Computed values

## IMgPZn, nanosheet, +3% uniaxial strain in its plane, at right angles to a shortest lattice vector, other dimensions held
HSE06@PBE results
calculated electronic band gap: 1.8 eV

## Si2TaTi in Pmm2, orthorhombic
DFT-LDA results
lowest Γ-point phonon frequency excluding acoustic modes (imaginary reported as negative): 112.6 cm⁻¹

## rhombohedral lanthanum aluminate in R-3c, rhombohedral, +2% biaxial strain in the (0001) plane
PET-OMat-S+D3(BJ) (machine-learned potential) results
average volume per atom: 11 Å³/atom
measured: unstrained LaAlO3 (R-3c): volume = 11.05 Å³/atom (diffraction)

## AgCu2Ni in P21/m, monoclinic, -1% biaxial strain in the (010) plane
r2SCAN meta-GGA results
D(E) averaged from about 0.2 eV below to about 0.2 eV above E_F: 0.474 states/eV per atom